At the LDA level, CuZn (R$\bar{3}$m) shows a DOS near E$_F$ (about ±0.2 eV) of 0.272 states/eV per atom and an average band velocity magnitude at E$_F$ of 11.57 10⁵ m/s. At the rev-vdW-DF2 level, SnSb$_2$Te$_4$ (R$\bar{3}$m) (+1.6% isotropic strain within the (0001) plane) shows an atomic volume of 33 Å³/atom. When unstrained SnSb2Te4 (R-3m) is measured, the volume is 31.94 Å³/atom (diffraction). At the PET-OMAD-S (machine-learned potential) level, ordered Cd$_{0.5}$Hg$_{0.5}$S (P3m1) (-1.2% isotropic strain within the (10$\bar{1}$0) plane) shows an atomic volume of 25 Å³/atom. According to GGA-PBEsol, ThRu$_3$Si$_2$ (P6/mmm) (+1% isotropic strain within the (11$\bar{2}$0) plane) has a calculated energy gap of 0.0 eV. At the HSE03 level, pyrochlore Y$_2$Mn$_2$O$_7$ shows a magnetic moment of 0.5 μB per atom. Experimentally, it has a saturation moment per atom of 0.4818 μB (powder, 5 K, magnetization versus field). At the LDA level, ordered AlIn$_{0.5}$Ga$_{0.5}$O$_3$ (P$\bar{3}$m1) (under uniaxial strain of +2.25% in the [0001] direction) shows a cell length a of 3.122 Å, a unit cell dimension c of 12.00 Å, a ρ of 5.486 g cm⁻³, a ⟨d$_{NN}$⟩ of 1.912 Å, a minimum first-shell coordination distance d$_{min}$ of Ga of 2.050 Å and a first-shell Ga bond distance (max.) of 2.050 Å. At the GGA-PBEsol level, thortveitite-type Mg2As2O7 (C2/m) (-1.6% uniaxial strain along [100]) shows a lowest q = 0 optical phonon frequency ν$_{opt}$ (minus sign if imaginary) of -102.9 cm^-1, an ε$_∞$ (isotropic average) of 3.252 and a direction-averaged n(0) of 1.803. At the GGA-PBE level, La10Ge3Si3 (P-62m) shows an atomic volume of 30 Å³/atom. At the GGA-PBEsol level, ScGaAl4N6 (Cm) (on the lattice of ScInAl4N6) shows a calculated minimum direct band gap of 3.165 eV. At the GGA-PBEsol level, ordered W$_{0.5}$Mo$_{0.5}$O$_3$ (P4cc) (-1.5% (100) biaxial strain, out-of-plane dimension fixed) shows a lowest q = 0 optical phonon frequency ν$_{opt}$ (minus sign if imaginary) of -185.1 cm^-1. At the PBE+D4 level, zinc-blende HgSe (remark: without LO-TO splitting) shows a highest Γ-point phonon frequency of 123 cm^-1. In experiments on HgSe (F-43m), the highest zone-centre phonon is 133 cm⁻¹ (90 K, Raman scattering). According to GGA-PBEsol, LaReZn$_2$ (P4/mmm) has an E$_{form}$ of 0.2 eV atom⁻¹. At the GFN1-xTB (tight binding) level, Mo3ReS8 (#187) (at a pressure of 6 GPa) (remark: doubtful: it relaxed to a cell whose proportions differ from the given one's by over 8%) shows an atomic volume of 16 Å³/atom. At the MACE-MPA-0 (machine-learned potential) level, SnO$_2$ (P3$_1$21) shows an E$_{form}$ of -1.5 eV atom⁻¹. In experiments on SnO2 (P42/mnm), the formation enthalpy is -579 kJ/mol (298 K). At the GGA-PBE level, Co$_3$PdSi$_4$ (R3) shows a cell length a of 6.389 Å, a unit cell dimension c of 7.957 Å, a ρ of 7.005 g cm⁻³ and a ⟨d$_{NN}$⟩ of 2.349 Å. At the revTPSS level, CoPdSbAs (Pmm2) shows a DOS near E$_F$ (about ±0.2 eV) of 0.592 states/eV per atom. According to rSCAN, ordered In$_{0.5}$Ga$_{0.5}$N (R$\bar{3}$m) (same cell size and shape as InAlN$_2$) has a calculated minimum direct band gap of 1.305 eV. Experiment gives In0.5Ga0.5N (alloy, wurtzite, P63mc) a band gap of 1.75 eV (film, 295 K, optical absorption). According to GGA-PBEsol, Ba$_3$B$_2$N$_4$ (P2$_1$2$_1$2$_1$) (+2.4% isotropic strain within the (001) plane) has a ⟨σ$_∥$⟩ (tension positive) of 2.095 GPa. According to PET-MAD-S 1.6 (machine-learned potential), HfGeSi4N8 (I-4) (-4.5% biaxial strain in the (001) plane) has an E$_{strain}$ of 37.46 meV/atom and a ⟨σ$_∥$⟩ (tension positive) of -12.69 GPa. According to GGA-PBE, ordered Hf$_{0.25}$Ti$_{0.75}$O$_2$ (P2) (+3% isotropic strain within the (001) plane) has a harmonic mean of the directional hole effective masses of 1.765 mₑ. At the SevenNet-l3i5+D3(BJ) (machine-learned potential) level, ordered Hf$_{0.4}$Zr$_{0.6}$O$_2$ (R$\bar{3}$m) (+3% isotropic strain within the (11$\bar{2}$0) plane) shows an atomic volume of 11 Å³/atom. According to EAM (force field), NiCuAl$_3$ (P$\bar{3}$m1) has an elastic stiffness constant C$_{44}$ of 17.44 GPa, a Hill-averaged Poisson ratio of 0.443, a speed of sound (longitudinal, polycrystalline) of 4.878 km/s, a shear sound speed (polycrystalline) of 1.560 km/s and a Debye temperature from elastic constants of 210.5 K. At the GGA-PBEsol level, TaWCN (R3m) shows a DOS near E$_F$ (about ±0.2 eV) of 0.323 states/eV per atom and an average band velocity magnitude at E$_F$ of 6.626 10⁵ m/s. According to GGA-PBE, ordered Cd$_{0.2}$Zn$_{0.8}$Te (I$\bar{4}$m2) (ε = +1% along [001], all other strain components zero) has a harmonic mean of the directional hole effective masses of 0.189 mₑ.